Within r2SCAN, TiTaSi(131) (space group No. 70) is found to have a work function φ of 4.39 eV.

YRhTe (space group F-43m) was studied in r2SCAN, where its K0 equals 106 GPa.

CaAs₂O₆(101̄2) (space group No. 162) was studied in r2SCAN, where its surface energy per unit area equals 0.95 J m-2.

LiCaMgSiN3 (space group C2/m) was studied in diffusion Monte Carlo on cohesion (with LDA's fixed nodes), where its DMC cohesive energy equals 4.64 eV atom⁻¹.

Within r2SCAN+rVV10, SiAsS (space group No. 2) is found to have a total magnetic moment per atom of 0.00 Bohr magnetons per atom.

LuRh (space group No. 221) was studied in r2SCAN, where its D_calc equals 12.39 g/cm³, its energy above the convex hull of competing phases equals -158 meV/atom, its cohesive energy (E_coh) equals 5.87 eV atom⁻¹ and its DOS at EF equals 0.33 per eV per atom.

Within r2SCAN, chalcopyrite ZnSiP₂ (space group No. 122) is found to have an E_form of -0.40 eV atom⁻¹. Measurements on it find a formation enthalpy of -123.9 kJ/mol, or -0.321 eV/atom.

Within an independent-particle absorption spectrum (r2SCAN, shifted to HSE06's gap), Na3BiO4 (space group P2/c) (gap: HSE06, wavelength: 589, thickness: 500) is found to have a calculated offset of the absorption edge above Eg of 0.32 eV, a refractive index at a wavelength of 589 nm of 2.01 and a 589 nm birefringence of 0.102.

NaTl₃F₆ (space group No. 225) was studied in AFQMC on cohesion (against r2SCAN), where its AFQMC correction to the cohesive energy equals 0.01 eV atom⁻¹.

Within r2SCAN, Sr₂NCl (space group No. 166) is found to have a total magnetic moment per atom of 0.00 Bohr magnetons per atom.

CrGeSbO6 (space group P-421m) was studied in r2SCAN+U, where its E_form equals -1.90 eV atom⁻¹.

Rb₄U₃O₈(AsO₄)₂ (space group No. 11) was studied in HSE06, where its calculated E_gap equals 4.04 eV.

Within optB86b-vdW, tsumoite (BiTe) is found to have an average volume per atom of 34.7 Å³/atom. In the lab, BiTe (P-3m1) shows a volume of 33.94 Å³/atom (diffraction).

Ti₁₀OsSb₅ (space group No. 97) was studied in r2SCAN, where its K0 equals 131 GPa.

Sr₂(O₂)F₂ (space group No. 12) was studied in HSE06+D3, where its calculated E_gap equals 5.20 eV.

Within r2SCAN, spinel Y₂MgS₄ is found to have an E_form of -2.19 eV atom⁻¹.

Within r2SCAN, V6W5Ir (space group Immm) is found to have an average volume per atom of 14.3 Å³/atom.

La2ZnPdO6 (space group P21/c) was studied in HSE06, where its calculated smallest valence-to-conduction band separation at the same k-point equals 2.95 eV.

Within r2SCAN+DMFT at 600 K with a fixed double counting, MnCo3 (space group Pmmn) is found to have a magnetic-ion contribution to the states at the poorer edge of the DMFT gap (0 if there is no gap or a wide band sets it) of 0.00 %.

ThNi₂(111) (space group No. 65) (ISPIN = 1) was studied in r2SCAN, where its work function φ equals 3.33 eV.

Within LDA, Mg₁₄AlBi(202̄1) (space group No. 187) is found to have a surface energy per unit area of 0.69 J m-2.

Within r2SCAN, β-K2SO4-type Cs2SeO4 (space group Pnma) is found to have a total magnetic moment per atom of 0.00 Bohr magnetons per atom.

Within HSE06, La₃ScO₆ (space group No. 148) is found to have an E_form of -3.57 eV atom⁻¹.

AgMo₆Se₈ (space group No. 148) was studied in r2SCAN, where its average volume per atom equals 21.0 Å³/atom.

Within r2SCAN+DMFT at 600 K, paramagnetic, MnVO4 (space group Cmcm) (double counting: following, bands: r2scan, kelvin: 600) is found to have a paramagnetic DFT+DMFT gap of 1.25 eV, a DMFT long-time local moment along one axis in the paramagnetic state, maximum over sites of 3.82 Bohr magnetons and a largest DMFT instantaneous on-site magnetic moment (z component) of 3.90 Bohr magnetons.

Ti4SiN2 (space group Cmcm) was studied in r2SCAN, where its shear modulus of elasticity equals 118 GPa and its Young modulus equals 298 GPa.

TaMnAl (space group No. 63) was studied in r2SCAN, where its maximum local magnetic moment equals 2.91 Bohr magnetons, its magnetization equals 0.00 T, its absolute spin polarisation at the Fermi level equals 0.00 % and its magnetic energy difference ΔE = E_other − EFM (lowest-energy other order) equals -145 meV per magnetic atom.

Ni₂Ga (space group No. 194) was studied in r2SCAN, where its average volume per atom equals 11.4 Å³/atom.

Within r2SCAN, FePt₂N (space group No. 129) is found to have a D_calc of 15.21 g/cm³, a cohesive energy (E_coh) of 5.07 eV atom⁻¹ and a DOS at EF of 0.525 per eV per atom.

Within r2SCAN+U, CuMg₂IrO₆ (space group No. 14) is found to have a maximal altermagnetic spin-splitting energy of 0.29 eV, an average altermagnetic spin splitting of 0.074 eV and an energy by which the lowest altermagnetic ordering is favored over its best non-AM competitor of 7.1 meV per magnetic atom.

MAX-phase V₂GaN was studied in r2SCAN, where its maximum local magnetic moment equals 0.81 Bohr magnetons, its magnetization equals 0.00 T, its absolute spin polarisation at the Fermi level equals 0.00 % and its magnetic energy difference ΔE = E_other − EFM (lowest-energy other order) equals -10 meV per magnetic atom.

Within r2SCAN, chalcopyrite CuAlS₂ is found to have an average volume per atom of 18.4 Å³/atom. In experiments on it, the volume is 18.57 Å³/atom (diffraction).